DFT results

Mn₄Co₄Si₃Sn [Pm] by GGA-PBE -> lattice parameter along the a axis 5.800 Å, length of lattice vector b 3.752 Å, c lattice constant 7.100 Å, ∠(a, c) of the conventional cell 92.30 degrees
CoAuCu2Sn4 [P3m1], at 1.5 GPa by GGA-PBE -> lattice parameter along the a axis 4.107 Å, c lattice constant 10.58 Å, ρ 9.215 g/cm³, mean nearest-neighbour (NN) spacing 2.616 Å, minimum distance from Co to its nearest neighbors 2.515 Å, longest Co bond length in the first coordination shell 2.694 Å
c-boron arsenide by GGA-PBE -> lattice parameter along the a axis 4.813 Å, ρ 5.107 g/cm³, mean nearest-neighbour (NN) spacing 2.084 Å, minimum nearest-neighbour distance for B 2.084 Å; vs lab value: a = 4.777 Å, density 5.22 g/cm³
GaAl₂P₃ [Cm], +4.5% [001] uniaxial strain by GGA-PBE -> lattice parameter along the a axis 20.03 Å, length of lattice vector b 3.859 Å, c lattice constant 6.673 Å, ρ 2.790 g/cm³, mean nearest-neighbour (NN) spacing 2.390 Å, minimum distance from Ga to its nearest neighbors 2.393 Å
Ni₂SiGe [Pmc2₁] by GGA-PBEsol -> lattice parameter along the a axis 3.390 Å, length of lattice vector b 5.636 Å, c lattice constant 5.218 Å, ρ 7.266 g/cm³, mean nearest-neighbour (NN) spacing 2.291 Å
V₆Ni₇Si₂ [Fd3̄m] by GGA-PBE -> lattice parameter along the a axis 11.34 Å
WMo₃Se₈ [P6̄m2] by PBE+D3(BJ) -> lattice parameter along the a axis 3.278 Å, c lattice constant 25.49 Å, ρ 7.726 g/cm³, mean nearest-neighbour (NN) spacing 2.528 Å, minimum distance from Mo to its nearest neighbors 2.526 Å, longest Mo bond length in the first coordination shell 2.526 Å
LaMnRuSi₂ [I4̄m2] by GGA-PBEsol -> lattice parameter along the a axis 4.062 Å, c lattice constant 10.36 Å, ρ 6.818 g/cm³, mean nearest-neighbour (NN) spacing 2.549 Å, minimum distance from Si to its nearest neighbors 2.397 Å, longest Si bond length in the first coordination shell 2.638 Å
β-hafnium nitride chloride, under biaxial strain of +0.8% in the (0001) plane by PBE+D3(BJ) -> lattice parameter along the a axis 3.603 Å, c lattice constant 27.50 Å, ρ 7.346 g/cm³, mean nearest-neighbour (NN) spacing 2.333 Å, minimum distance from Hf to its nearest neighbors 2.125 Å, longest Hf bond length in the first coordination shell 2.151 Å; vs lab value: unstrained HfNCl (R-3m): a = 3.577, c = 27.711 Å (single crystal, single-crystal X-ray diffraction)
MnCo₆Pt [P4/mmm], -1% [110] uniaxial strain by GGA-PBEsol (remark: doubtful) -> lattice parameter along the a axis 3.511 Å, c lattice constant 7.091 Å, ρ 11.47 g/cm³, mean nearest-neighbour (NN) spacing 2.450 Å, minimum distance from Mn to its nearest neighbors 2.443 Å, longest Mn bond length in the first coordination shell 2.494 Å
tetradymite-type Sb₂SeTe₂ [R3̄m] by PBE+D3(BJ) -> lattice parameter along the a axis 4.192 Å, c lattice constant 29.22 Å, ρ 6.470 g/cm³, mean nearest-neighbour (NN) spacing 2.988 Å, minimum distance from Te to its nearest neighbors 2.986 Å, longest Te bond length in the first coordination shell 2.986 Å; vs lab value: a = 4.178, c = 29.896 Å (rhombohedral tetradymite, 300 K, hexagonal setting, powder XRD)
wurtzite aluminum nitride [P6₃mc], -1% [112̄0] uniaxial strain by GGA-PBE -> lattice parameter along the a axis 3.128 Å, c lattice constant 5.026 Å, ρ 3.218 g/cm³, mean nearest-neighbour (NN) spacing 1.896 Å, minimum distance from Al to its nearest neighbors 1.896 Å, longest Al bond length in the first coordination shell 1.913 Å; vs lab value: unstrained AlN (point group 6mm, P63mc): density 3.26 g/cm³; unstrained AlN (wurtzite, P63mc): a = 3.111, c = 4.979 Å